First-principles data

Formula, Space group, System, experiment, Theory, Remark, Result
WSTe, R3m, "(0001) biaxial strain, ε = +2%", -, BEEF-vdW, without LO-TO splitting, highest Γ-point phonon frequency 373 1/cm
LaOBr, P4/nmm, -, "LaOBr (tetragonal, P4/nmm): refractive index 2 (Tb- or Tm-doped phosphor)", HSE06+BSE, -, n_BSE(589 nm) 2.111
Ta₃ZrW₂, P4/mmm, "+3% strain along [001], no Poisson relaxation", -, EAM (force field), -, lowest q = 0 optical phonon frequency ν_opt (minus sign if imaginary) 74.96 1/cm
Al2O3, R3m, -, Al2O3 (R-3c): volume 8.50 Å³/atom (diffraction), rigid-ion Morse (force field), -, mean atomic volume 8.8 Å3/atom
D022 VAl₃, -, "(110) biaxial strain, ε = -0.5%", -, MACE-MPA-0 (machine-learned potential), -, "strain energy per atom 0.731 meV atom⁻¹; average in-plane normal stress (+ tensile, − compressive) -1.658 GPa"
NbWTiC₃, Cm, -, -, PBEsol, -, K0 288 GPa
Rb₂P₃N₃, Fmmm, -, -, r²SCAN, -, average nearest-neighbor distance for phosphorus atoms 1.552 Å
La₂CuO₂, I4/mmm, -, -, HSE06, -, ΔEf -2.35 eV atom⁻¹
CuInTe2, I-42d, -0.5% biaxial strain in the (110) plane, unstrained CuInTe2 (I-42d): band gap 0.95 eV, HSE06, -, "theoretical lowest direct band-gap energy E_dir 1.034 eV; strain energy per atom 0.435 meV atom⁻¹; average in-plane normal stress (+ tensile, − compressive) -0.451 GPa"
LaBiAl₂O₆, Imm2, "ε_[100] = +1.5%, uniaxial", -, SevenNet-0 (machine-learned potential), -, "strain energy per atom 1.827 meV atom⁻¹; σ (uniaxial, tension positive) 3.440 GPa"
MgCd4Te5, I-4, -, -, r²SCAN, -, static dielectric constant 9.9
InS, Pnnm, -, volume 23.29 Å³/atom (diffraction), PBEsol, -, mean atomic volume 23.1 Å3/atom
KCdClBr₂, P2₁/m, -, -, ωB97X, -, theoretical lowest direct band-gap energy E_dir 8.915 eV
BeCdGe₂P₄, I4̄, -, -, HSE06, doubtful: it includes the strain energy of another functional's geometry, excess enthalpy over a mechanical mixture of I4̄2d CdGeP₂ and I4̄2d BeGeP₂ 47.07 meV atom⁻¹
rutile SnO₂, -, "-3% strain along [001], no Poisson relaxation", "unstrained SnO2 (rutile, P42/mnm): highest zone-centre phonon 782 cm⁻¹ (single crystal, B2g, Raman active)", rigid-ion Morse (force field), without LO-TO splitting, highest Γ-point phonon frequency 889 1/cm
Ca₄Pd₄LiZn, C2/m, -, -, HSE06, -, ΔEf -0.73 eV atom⁻¹